DFT results

formula, space group, system, method, remark, result, experiment
Hf5CuPb3, P63/mcm, -, DFT (r2SCAN), -, "width of the spectral range with hyperbolic behavior 0.00 eV; chroma √(a*² + b*²) 2; lightness index L* 74.9; a* value -2; colour coordinate b* 1; minimum principal-axis plasma energy ħω_p,min 1.87 eV", -
Ti2MoGe2, "P4/mbm, #127", -, DFT (PBEsol), -, pressure coefficient of the highest zone-center phonon frequency 3.59 cm⁻¹ per GPa; Grüneisen constant of the highest-wavenumber vibration at the Brillouin zone centre 1.78; dω/dP of the highest Raman-active mode 3.59 cm⁻¹ per GPa; min. mode Gruneisen parameter at Γ (wavenumbers over 50 cm⁻¹) 1.13; hydrostatic bulk modulus 169 GPa; maximum zone-center phonon frequency without the nonanalytic correction 342 cm⁻¹, -
gadolinium disilicate (Gd2Si2O7), "P21/c, #14", -, Boltzmann equation in r²SCAN, without scattering by spins, r2SCAN anisotropy ratio (max/min) of the lattice thermal conductivity κL at 300 K 1.47; lowest directional κL at 300 K (r2SCAN) 2.30 W m-1 K-1, -
La2Ni4CuB4, "C2/m, #12", -, DFT (r2SCAN), -, intrinsic (phonon-limited) resistivity along the easy transport direction at 300 K 75.14 uOhm cm, -
Cu2GaAlSe4, "I-4, #82", -, r²SCAN+rVV10, -, average volume per atom 21.4 Å^3/atom, -
Nb5Se2, I4/mmm, -, r²SCAN+rVV10, -, ΔEf -0.53 eV/atom, -
SrAl(BO3)F2, "P-62c, #190", -, DFT (r2SCAN), -, shear modulus of elasticity 44 GPa; Young modulus 113 GPa, -
Ca3Co4Si4, "I-43m, #217", -, DFT (r2SCAN), -, net magnetic moment μ 0.00 μ_B/atom, -
chromium sesquiselenide (Cr2Se3), "P-31c, #163", -, DFT (r2SCAN), -, average volume per atom 20.5 Å^3/atom, Cr2Se3 (R-3): volume 19.49 Å³/atom (diffraction)
LiSiB, "F-43m, #216", -, TASK, -, calculated difference between the minimum direct gap and the fundamental gap with the TASK functional 2.56 eV, -
ScHf2NbCo8, "R3m, #160", -, DFT (PBEsol), -, average volume per atom 12.7 Å^3/atom, -
wolframite indium orthotantalate, "P2/c, #13", -, "G0W0 from r²SCAN, before the exciton", -, "calculated QP gap Eg (G₀W₀, no e–h interaction) 5.78 eV", -
Lu3CuGeSe7, P63, "temperature: 300, mass of: Lu, mass: 88.9", "Boltzmann equation in r²SCAN+rVV10, with Lu's mass set to 88.9", -, "κl,avg (300 K, BTE, r2SCAN, mass of one element modified) 1.11 W m-1 K-1; maximum directional κL at 300 K from the r2SCAN phonon Boltzmann transport equation with one element's mass modified 1.17 W m-1 K-1; lowest directional κL at 300 K (r2SCAN, phonon BTE, mass of one element altered) 1.09 W m-1 K-1; ratio of κph along the most conductive direction to that along the least conductive at 300 K with one element assigned a different mass (Boltzmann transport, r²SCAN meta-GGA) 1.08; mean phonon thermal conductivity of the isotopically pure crystal at 300 K from the Boltzmann transport equation in r2SCAN, with the mass of one element altered 1.13 W m-1 K-1; mean relative phonon linewidth at 300 K (BTE, r2SCAN, one element's mass changed) 2.50 %", -
MgAu3, "P63/mmc, #194", -, DFT (r2SCAN), -, ΔEf -0.40 eV/atom, -
Mg5ZnO6, "C2/m, #12", -, DFT (r2SCAN), -, average volume per atom 9.4 Å^3/atom, -
α-magnesium orthogermanate, -, -, DFT (r2SCAN), without LO-TO splitting, highest Γ-point phonon frequency 802 cm⁻¹, "Mg2GeO4 (Fd-3m): highest zone-centre phonon 777 cm⁻¹ (powder, Raman)"
Cu2HgGeSeS3 (001), "Cm, #8", -, DFT (r2SCAN), may be polar, specific surface energy 0.79 J/m2, -
tetragonal dicopper sulfide, -, "wavelength: 530, thickness: 500, diameter: 5, bias: 0, gap: HSE06, bands: semilocal, hole mobility: 2.7", "a photodiode's simulation (drift-diffusion from r²SCAN and HSE06, with an input set by hand)", with an input set by hand, photodetector bandwidth 31.07 GHz; quantum efficiency at a wavelength of 530 nm 98 %; bandwidth-efficiency product (BEP) 30.42 GHz; saturation photocurrent density 621.7 A/cm², -
C40 tantalum digermanide (10-11), -, -, DFT (PBEsol), -, specific surface energy 1.64 J/m2, -
barium borophosphate (BaBPO5), "P3221, #154", (11-20) surface plane, r²SCAN+rVV10, -, specific surface energy 0.78 J/m2, -
orthorhombic calcium hafnium oxide, -, -, DFT (r2SCAN), -, "r2SCAN phonon thermal conductivity in the a direction at 300 K from Boltzmann transport theory 4.45 W m-1 K-1; component of the lattice thermal conductivity tensor along b at 300 K (DFT-r2SCAN, BTE) 5.03 W m-1 K-1; c-axis lattice thermal conductivity at 300 K from the Boltzmann transport equation with r2SCAN 5.24 W m-1 K-1; phonon mean free path at which the normalized cumulative κL reaches 0.5 (BTE with r2SCAN, T = 300 K) 31.1 nm; r2SCAN-BTE orientationally averaged lattice thermal conductivity at 300 K in the isotopically pure limit 4.94 W m-1 K-1; 4-phonon to total scattering rate ratio for heat-carrying modes (phonon BTE, r2SCAN, 300 K) 10.1 %", -
ErNiRu, "Imma, #74", -, DFT (r2SCAN), -, density 11.34 g/cm³; signed distance to the hull of all other phases (positive above) 3 meV per atom; DOS at EF 0.85 per eV per atom, -
Cs2SbBr5, "I4mm, #107", -, AMSET (on r²SCAN's bands), -, electron mobility in the photodiode 3.1 cm2/V·s; hole drift mobility in the photodiode 1.3 cm2/V·s, -
TbPdAs, "Pnma, #62", compare: elements, DFT (PBEsol), 4f levels left out, V0 (PBEsol) 18.67 Å^3/atom; E_form at the PBEsol level -1.247 eV/atom, -